When cubic Hf$_{4}$CN$_{3}$ [Pm$\bar{3}$m] is calculated with WC, the average volume per atom is 11.7 Å3/atom.

When ZrGe2SiO8 [Pm] is calculated with rigid-ion Morse (force field), the average volume per atom is 9.9 Å3/atom.

We ran LDA+U on orthorhombic HfZr$_{2}$TiO$_{8}$ [Pmm2] and found that its average volume per atom is 10.4 Å3/atom.

When trigonal CsRbZrF$_{6}$ [P3m1] is calculated with r2SCAN meta-GGA, the average volume per atom is 18.4 Å3/atom.

When CuPt-ordered GaAlAs$_{2}$ is calculated with DFT (PBEsol), the average volume per atom is 23.0 Å3/atom.

When rhombohedral strontium nitride iodide (Sr$_{2}$NI) [R$\bar{3}$m] is calculated with CHGNet 0.3.0 (machine-learned potential), the average volume per atom is 27.8 Å3/atom. In the lab, it shows a volume of 26.69 Å³/atom (150 K, diffraction).

We ran PET-MAD-S 1.6 (machine-learned potential) on zincblende SiGe [F$\bar{4}$3m] and found that its average volume per atom is 21.4 Å3/atom.

When Tl4C2TeS [R3m] is calculated with DFT (PBEsol), the average volume per atom is 24.6 Å3/atom.

When hexagonal TiCu [P$\bar{6}$m2] is calculated with MACE-MPA-0 (machine-learned potential), the average volume per atom is 14.5 Å3/atom. Experiment gives TiCu (P4/mmm) a volume of 14.08 Å³/atom (diffraction).

When Zr2GeSiO8 [I-4] is calculated with MACE-MPA-0+D3(BJ) (machine-learned potential), the average volume per atom is 10.4 Å3/atom.

When orthorhombic TiMo [Cmmm] is calculated with DFT-LDA, the average volume per atom is 15.0 Å3/atom.

We ran MACE-MPA-0 (machine-learned potential) on tetragonal Ba$_{2}$Ca$_{2}$Hf$_{3}$TiO$_{12}$ [P$\bar{4}$] and found that its average volume per atom is 13.6 Å3/atom.

When monoclinic In$_{2}$GaBAl$_{4}$N$_{8}$ [Cm] is calculated with PET-OMAD-S (machine-learned potential), the average volume per atom is 11.1 Å3/atom.

When triclinic YInGeSiO$_{7}$ [P1] is calculated with DFT (PBE), the average volume per atom is 13.4 Å3/atom.

When trigonal titanium aluminide (TiAl) [P$\bar{3}$m1] is calculated with EAM (force field) (remark: doubtful: it relaxed to a cell whose proportions differ from the given one's by over 8%), the average volume per atom is 17.0 Å3/atom.

When Ti2CN [R-3m] is calculated with r2SCAN+D3(BJ)-ATM, the average volume per atom is 9.7 Å3/atom.